Computed values

According to r2SCAN meta-GGA, tetragonal ScTiPd<sub>6</sub> (#123) (under biaxial strain of -2% in the (001) plane) (remark: doubtful) has a density of states within about 0.2 eV of the Fermi level of 0.394 states/eV per atom.
At the HSE06 hybrid DFT level, tetragonal FeCo<sub>2</sub>Ni (#119) (+1.6% equibiaxial strain in (001), other strain components zero) shows a density of states within about 0.2 eV of the Fermi level of 0.306 states/eV per atom, a spin polarisation near the Fermi level of -33.94 % and a largest spin moment on one atom of 3.289 μB.
At the HSE06 hybrid DFT level, tetragonal Mg<sub>5</sub>NiIn (#123) shows a density of states within about 0.2 eV of the Fermi level of 0.294 states/eV per atom.
At the DFT (PBEsol) level, orthorhombic LiO<sub>3</sub> (#44) (under +2.4% shear between [010] and [100]) shows a density of states within about 0.2 eV of the Fermi level of 0.189 states/eV per atom, a mean Fermi velocity of 3.521 10⁵ m/s, an energy relative to the unstrained cell of 0.511 meV/atom and a shear stress of 0.731 GPa.
According to HSE06 hybrid DFT, tetragonal Co1 Mn1 Nb1 Si2 (I-4m2) (remark: not the ground state) has a density of states within about 0.2 eV of the Fermi level of 0.253 states/eV per atom, a spin polarisation near the Fermi level of -36.37 % and a largest spin moment on one atom of 3.346 μB.
According to PBEsol+SOC, FeNi2Al4 (I4/mmm) has a density of states within about 0.2 eV of the Fermi level of 0.498 states/eV per atom, a largest spin moment on one atom of 0.933 μB and a largest orbital moment on one atom, in size of 0.017 μB.
At the DFT (PBEsol) level, rhombohedral NaSn<sub>2</sub>As<sub>2</sub> (#166) shows a density of states within about 0.2 eV of the Fermi level of 0.332 states/eV per atom.
According to r2SCAN meta-GGA, orthorhombic PtCu<sub>5</sub> (#65) (pressure: 5 GPa) has a density of states within about 0.2 eV of the Fermi level of 0.281 states/eV per atom, a shear modulus (Hill average) of 66.66 GPa, a Young's modulus (Hill average) of 180.5 GPa, a Poisson's ratio (Hill average) of 0.354, a longitudinal speed of sound in a polycrystal of 4.960 km/s and a transverse speed of sound in a polycrystal of 2.359 km/s.
According to HSE06 hybrid DFT, Pb2SiGe2 (R3m) has a density of states within about 0.2 eV of the Fermi level of 0.207 states/eV per atom.
At the DFT (PBEsol) level, orthorhombic AuSn (#65) shows a density of states within about 0.2 eV of the Fermi level of 0.438 states/eV per atom, a mean Fermi velocity of 11.80 10⁵ m/s, a shear modulus (Hill average) of 5.14 GPa, a Young's modulus (Hill average) of 15.13 GPa, an energy relative to the P4/mmm structure of 3.91 meV/atom and a Poisson's ratio (Hill average) of 0.472. Measurements on AuSn (P63/mmc) find a Young's modulus of 71 GPa (resonance). Measurements on AuSn (hexagonal, P63/mmc) find a Poisson's ratio of 0.3 (resonance).
At the GAM level, orthorhombic Cu<sub>4</sub>AgGa (#65) shows a density of states within about 0.2 eV of the Fermi level of 0.303 states/eV per atom.
According to optB88-vdW, cubic MgPtNiIn (#216) (+2% [111] uniaxial strain) has a density of states within about 0.2 eV of the Fermi level of 0.529 states/eV per atom, a mean Fermi velocity of 6.591 10⁵ m/s, an energy relative to the unstrained cell of 3.147 meV/atom and a uniaxial stress, positive in tension of 3.035 GPa.
At the HSE06 hybrid DFT level, Ca2MgPd4Ga3 (P-4m2) shows a density of states within about 0.2 eV of the Fermi level of 0.347 states/eV per atom.
According to DFT (PBEsol), EuNiPb3 (I4mm) (remark: doubtful: the average over energy may be far from the value at the Fermi level itself, and can even change the other way) has a density of states within about 0.2 eV of the Fermi level of 0.704 states/eV per atom and a spin polarisation near the Fermi level of 44.53 %.
According to WC, rhombohedral Sc<sub>4</sub>RuNi<sub>2</sub>Zn (#166) (remark: doubtful: the k-mesh, or the interpolation on it, may be too coarse) has a density of states within about 0.2 eV of the Fermi level of 0.607 states/eV per atom.
According to LAK, monoclinic MnFe<sub>3</sub>PtNi (#6) has a density of states within about 0.2 eV of the Fermi level of 0.620 states/eV per atom, a spin polarisation near the Fermi level of -60.71 % and a largest spin moment on one atom of 3.374 μB.
At the WC level, Ca2ZrS2Se2 (I4/mmm) shows a density of states within about 0.2 eV of the Fermi level of 0.107 states/eV per atom.
According to DFT-LDA, B2 NpSe has a density of states within about 0.2 eV of the Fermi level of 2.805 states/eV per atom, a mean Fermi velocity of 1.415 10⁵ m/s, a spin polarisation near the Fermi level of 83.41 % and a largest spin moment on one atom of 3.930 μB. Measurements on NpSe (Fm-3m) find an ordered moment of 1.3 μB (for Np).
At the optPBE-vdW level, Fe3Zn (Fm-3m) shows a density of states within about 0.2 eV of the Fermi level of 1.060 states/eV per atom, a mean Fermi velocity of 2.090 10⁵ m/s, a spin polarisation near the Fermi level of -60.58 % and a largest spin moment on one atom of 2.397 μB.
At the optB86b-vdW level, Hf5ZrZn2O2 (Amm2) shows a density of states within about 0.2 eV of the Fermi level of 0.646 states/eV per atom.
At the r2SCAN meta-GGA level, monoclinic Ti<sub>6</sub>CSe<sub>2</sub> (#12) shows a density of states within about 0.2 eV of the Fermi level of 0.669 states/eV per atom.
At the mBEEF level, orthorhombic PtS<sub>2</sub> (#58) shows a density of states within about 0.2 eV of the Fermi level of 0.309 states/eV per atom.
At the r2SCAN meta-GGA level, cubic WNi<sub>7</sub> (#225) (+0.8% [111] uniaxial strain) shows a density of states within about 0.2 eV of the Fermi level of 0.840 states/eV per atom and a spin polarisation near the Fermi level of -43.82 %.
At the rMS-RPBEl level, Ca2Co2Cu (Immm) shows a density of states within about 0.2 eV of the Fermi level of 0.781 states/eV per atom, a spin polarisation near the Fermi level of -56.28 % and a largest spin moment on one atom of 1.272 μB.